| Formula | Space group | Case | Functional | V/N [Å³/atom] | observed |
|---|---|---|---|---|---|
| Ag1 Co1 F6 K2 | Fm-3m, no. 225 | - | PET-OMat-S (machine-learned potential) | 15 | - |
| Ge1 O4 Sn1 | Cmmm, no. 65 | - | DFT-PBEsol | 11 | - |
| NaICl2 | R-3m | - | DFT (LDA) | 27 | - |
| SnPSe3 | C2/m | - | rev-vdW-DF2 | 28 | SnPSe3 (P21/c): volume = 25.23 Å³/atom (diffraction) |
| Hg1 S3 Zn2 | P3m1, no. 156 | - | DFT-PBEsol | 21 | - |
| Co4 Pd1 Pt3 | Pmmm, no. 47 | at 12 GPa | PET-OMat-S (machine-learned potential) | 12 | - |
| KNaNiF4 | I4mm | - | SevenNet-l3i5 (machine-learned potential) | 15 | - |
| Co1 P1 W1 | Pnma, no. 62 | -0.5% biaxial strain in the (001) plane | DFT-PBE | 12 | - |
| NiAs-type AuSn | - | -3% biaxial strain in the (11-20) plane | PET-MAD-S 1.6 (machine-learned potential) | 22 | unstrained AuSn (P63/mmc): volume = 22.35 Å³/atom (diffraction) |
| LaTiO3 | I4/mcm | - | SevenNet-0 (machine-learned potential) | 12 | LaTiO3 (Pm-3m): volume = 12.05 Å³/atom (diffraction) |
| O8 Si1 Sn3 | Cmmm, no. 65 | - | PBE+D3(BJ) | 11 | - |
| 6H-zinc monosulfide | - | -4.5% uniaxial strain along [0001] | PET-OMAD-S (machine-learned potential) | 19 | unstrained ZnS (10-layer polytype, P63mc): volume = 19.76 Å³/atom (diffraction) |
| Co2 Ni1 Si6 | I4/mmm, no. 139 | -2% uniaxial strain along [110] | PET-OMAD-S (machine-learned potential) | 13 | - |
| Nb1 O4 Ru1 | Cmmm, no. 65 | +2% biaxial strain in the (001) plane | SevenNet-0 (machine-learned potential) | 12 | - |
| CdSnS2 | P-6m2 | - | rVV10 | 31 | - |
| B2 C1 Ge1 Pb1 | Ima2, no. 46 | at 3 GPa | DFT-PBEsol | 15 | - |
| Mg1 O3 Zn2 | C2/m, no. 12 | +0.75% biaxial strain in the (001) plane | MACE-MPA-0 (machine-learned potential) | 10 | - |
| cubic strontium tin oxide | Pm-3m, no. 221 | - | MACE-MPA-0 (machine-learned potential) | 14 | SrSnO3 (Pnma): volume = 13.07 Å³/atom (diffraction) |
| TiMo3Co8 | P-4m2 | - | MACE-MPA-0 (machine-learned potential) | 12 | - |
| Li8 O6 V1 | R-3, no. 148 | at 9 GPa | DFT-PBEsol | 7 | - |
| Hf1 N6 Ti2 W3 | P3m1, no. 156 | -1% biaxial strain in the (0001) plane | DFT (r2SCAN) | 10 | - |
| LiI | Fm-3m | - | RPBE | 29 | volume = 27.00 Å³/atom (diffraction) |
| InGaAl2N4 | P-42m | at 5 GPa | DFT-PBE | 12 | - |
| Mo3 Re1 S6 Se2 | P-6m2, no. 187 | - | PBE+D3(BJ) | 18 | - |